Calculated properties

compound, symmetry, case, method, remark, polycrystalline transverse sound velocity [km/s], Debye temperature derived from elastic moduli [K], measured
MnCoGe, "I4mm, #107", -, HISS, doubtful: it relaxed to a cell whose proportions differ from the given one's by over 8%, 2.668, 366.0, -
RuAl2, "Cmcm, #63", -, PBEsol, -, 3.913, 541.5, "RuAl2 (orthorhombic TiSi2 type, Fddd): Debye temperature = 520 K (ceramic, from elastic constants, ultrasonic pulse echo)"
BeZn3S3Se, "Cm, #8", -, PBEsol, -, 2.939, 368.3, -
InAl4Sb2As3, "I-4m2, #119", -, HSE06, -, 2.890, 320.9, -
LaNi2O4, "I4_1/a, #88", -, PBEsol, -, 2.721, 405.9, -
TlHF2, P63/mmc, -, HSE06, doubtful: two programs disagree under PBEsol, 0.851, 105.2, -
MgIn2Se2S2, "C2, #5", -, PBEsol, -, 1.905, 213.0, -
Mg2Pt4AlGa3, C2/c, -, PET-OMAD-S (machine-learned potential), -, 1.766, 232.7, -
NbWCo9Cu, "R3m, #160", -, r²SCAN, -, 2.993, 441.9, -
ordered Zr0.75Ti0.25Sb, "P-3m1, #164", -, MACE-MPA-0 (machine-learned potential), -, 2.673, 307.7, -
Co4PtPd2Ni3, P4mm, -, PBEsol, -, 2.939, 429.2, -
AgMnTiS4, "Imma, #74", -, PBEsol, -, 2.217, 282.6, -
CrPt, Pmma, on the lattice of VPt, PBEsol, -, 2.872, 396.8, -
ordered Hg0.75Mg0.25S, "Amm2, #38", -, r²SCAN, -, 1.594, 182.6, -
ScAuSn, "P6_3/mmc, #194", -, PBEsol, -, 1.518, 187.5, -
NaAuI6, "P-1, #2", -, PBEsol, -, 0.913, 87.69, -
PtCo4Ni3, "P3m1, #156", -, PBEsol, -, 3.088, 459.1, -
MgGa2Te4, Ama2, -, PET-OMat-S (machine-learned potential), -, 1.702, 174.5, -
CaLaAlSn, "Amm2, #38", -, r²SCAN, -, 2.590, 274.4, -
Yb2CN2Cl2, "C2/m, #12", -, PBEsol, -, 2.093, 272.1, -
AgCu2MnSe4, "Ama2, #40", -, MACE-MPA-0 (machine-learned potential), -, 1.516, 179.2, -
Y2Si2Se7, C2/m, -, r²SCAN, -, 2.212, 241.4, -
In4SiS3, "P2/c, #13", -, PET-OMAD-S (machine-learned potential), -, 2.106, 252.7, -
ordered MgSe0.5Te0.5, "Cm, #8", Cm atomic arrangement, MACE-MPA-0 (machine-learned potential), -, 2.047, 218.7, -
Mn4FeIr3, "I4/mmm, #139", -, r²SCAN, -, 2.732, 379.9, -
MoPt, Pmma, -, PBEsol, -, 3.112, 419.7, -
NbMnPd6, "P4/mmm, #123", under 10 GPa pressure, HSE06, -, 3.003, 410.7, -
Cs2Ca2H2Cl3F, Cmme, -, SevenNet-0+D3(BJ) (machine-learned potential), -, 2.304, 259.8, -
Nb3W, "Immm, #71", -, r²SCAN, -, 1.846, 240.4, -
InAl5As3Sb3, "P3m1, #156", -, PBEsol, -, 2.681, 296.4, -
Li2Ba2AsBi, "Amm2, #38", -, PET-OMAD-S (machine-learned potential), -, 2.067, 220.4, -
Ti6RuTeSe, P-62c, -, PET-OMat-S (machine-learned potential), -, 2.744, 355.4, -